Simulation summary

optB88-vdW gives Ni3Sn2Bi2 [C2/m] a ΔE_f of 0.02 eV/atom.
rigid-ion Morse (force field) gives Zr3SrBa2O9 [P-3m1] a V/N of 14.6 Å3/atom.
hybrid DFT (HSE06) predicts that an atomically thin sheet of C (+1.2% biaxial strain in its plane) has a calculated E_g of 0.00 eV.
DFT-PBE gives Sn2InAgLi4 [R-3m] a density of states N(E) averaged over approximately E_F ± 0.2 eV of 0.316 states/eV per atom.
DFT-PBE gives Al2PN [P-4m2] a ρ of 2.729 g/cm3, a ⟨d_NN⟩ of 2.074 angstrom, an a of 3.500 angstrom, a cell length c of 4.914 angstrom and a mean distance between the aluminum site and the 4 closest atoms of 2.149 angstrom.
PET-OMat-S (machine-learned potential) predicts that SrFePt [Imma] (remark: without LO-TO splitting) has a highest-frequency Γ mode without LO–TO splitting of 185 1/cm.
DFT (r2SCAN) predicts that alpha-PtO2 [P6_3mc] (-3% uniaxial strain along [1-100]) has a calculated E_g of 1.70 eV. As measured, PtO2 (P-3m1) has a band gap of 1.8 eV (nanostructure, quoted from Jin et al.).
r2SCAN+rVV10 gives WReS2Se2 [P-6m2] (+2% uniaxial strain along [1-100]) (remark: doubtful: it includes the strain energy of another functional's geometry) an E(ε) − E(0) of -1.018 meV per atom.
vdW-DF-C09 predicts that 2H-AlCuO2 [P6_3/mmc] (-1% biaxial strain in the (0001) plane) has a calculated E_g of 2.02 eV.
DFT-PBEsol predicts that a sheet of SrZrTe6 (-0.75% biaxial strain in its plane) has a density of states N(E) averaged over approximately E_F ± 0.2 eV of 0.365 states/eV per atom, an E(ε) − E(0) of 1.690 meV per atom and an average in-plane stress σ_2D (+ tensile, − compressive) of -1.590 N/m.
hybrid DFT (HSE06) predicts that Ti2SrBaO6 [Amm2] has a calculated E_g of 3.48 eV. Measurements on Ba0.5Sr0.5TiO3 (alloy, Pm-3m) find an optical gap of 3.2 eV (film, spin-coated at 8000 rpm on Si, annealed at 850 C, Tauc plot from reflectance).
SevenNet-0 (machine-learned potential) gives Ru2ScKO6 [Amm2] a V/N of 12.5 Å3/atom.
DFT-PBEsol gives AuCuSn8 [C222] (-2% uniaxial strain along [100]) an a of 6.307 angstrom, a b of 11.82 angstrom, a cell length c of 6.431 angstrom, a ρ of 8.380 g/cm3, a ⟨d_NN⟩ of 2.772 angstrom and a shortest Au nearest-neighbour distance of 2.857 angstrom.
HSE06@PBE predicts that AlGaN2 [P3m1] (-0.75% uniaxial strain along [11-20]) has a calculated E_g of 4.38 eV.
rev-vdW-DF2 gives PtReSe4 [P3m1] (at 1.5 GPa) a calculated E_g of 0.00 eV.
DFT (r2SCAN) gives TiAl2 [Cmmm] (-1.5% biaxial strain in the (001) plane) a density of states N(E) averaged over approximately E_F ± 0.2 eV of 0.370 states/eV per atom.
DFT-PBEsol gives SnTiO4 [R-3m] a V/N of 10.1 Å3/atom.
r2SCAN+D3(BJ) predicts that B2NP [P3m1] (at 1.5 GPa) has a calculated E_g of 0.00 eV.
DFT-PBEsol predicts that GePb3 [P-4m2] (at 2 GPa) (remark: doubtful) has a mean Fermi speed of 6.225 10⁵ m/s.
DFT-PBEsol predicts that Sn2CdBa [Amm2] has a ρ of 6.112 g/cm3, a ⟨d_NN⟩ of 3.097 angstrom, an a of 4.418 angstrom, a b of 4.496 angstrom, a cell length c of 13.33 angstrom and a mean distance between the barium site and the 9 closest atoms of 3.700 angstrom.
DFT-PBE predicts that Hf3Sn3N8 [R-3m] (-1% biaxial strain in the (11-20) plane) has an E(ε) − E(0) of 3.152 meV per atom and a half-trace of the in-plane stress tensor (compression negative) of -3.759 GPa.
DFT (LDA) predicts that TaP [P-6m2] (on the lattice of MoP) has a density of states N(E) averaged over approximately E_F ± 0.2 eV of 0.155 states/eV per atom and a mean Fermi speed of 4.726 10⁵ m/s.
WC predicts that diamond-cubic Ge [Fd-3m] has a V/N of 23.0 Å3/atom. In the lab, it shows a volume of 22.63 Å³/atom (298 K, diffraction).
DFT-PBEsol predicts that an atomically thin sheet of MoWTe4 (-1.5% uniaxial strain in its plane, at right angles to a shortest lattice vector) has a calculated min. direct gap of 1.206 eV.
DFT (LDA) predicts that FeMnSb [P4/nmm] has a magnetization M of 0.00 μB/atom.
PBE+U gives CuGeVO4 [Cmcm] a largest atomic spin magnetic moment of 1.940 Bohr magnetons.
DFT (r2SCAN) gives cubic Ti2C (+3% biaxial strain in the (001) plane, other dimensions held) a density of states N(E) averaged over approximately E_F ± 0.4 eV of 0.507 states/eV per atom, an E(ε) − E(0) of 22.23 meV per atom and a half-trace of the in-plane stress tensor (compression negative) of 8.523 GPa.
RPBE gives Sr2NiMoSe6 [Fm-3m] a density of states N(E) averaged over approximately E_F ± 0.2 eV of 0.779 states/eV per atom, a degree of spin polarisation around E_F of 17.84 % and a largest atomic spin magnetic moment of 1.097 Bohr magnetons.
DFT-PBE gives HgSn2SeTe2 [P3m1] a density of states N(E) averaged over approximately E_F ± 0.2 eV of 0.411 states/eV per atom, a second-order elastic constant C11 of 51.01 GPa, a second-order elastic constant C12 of 38.58 GPa, a second-order elastic constant C13 of 32.54 GPa, a second-order elastic constant C33 of 57.09 GPa and a second-order elastic constant C44 of -10.52 GPa.
MACE-MPA-0 (machine-learned potential) predicts that ScInSe3 [P6_3/mmc] has a second-order elastic constant C44 of 18.61 GPa and a polycrystalline Poisson's ratio ν (Hill average) of 0.395.
PBE0@PBE gives w-BN [P6_3mc] (+3% biaxial strain in the (0001) plane) a calculated min. direct gap of 10.14 eV. As measured, BN (hexagonal (layered), P63/mmc) has a smallest direct gap of 6.42 eV (film, 300 K, photocurrent excitation spectroscopy).
DFT-PBE gives rock-salt YS [Fm-3m] a V/N of 21.1 Å3/atom. As measured, it has a volume of 20.65 Å³/atom (diffraction).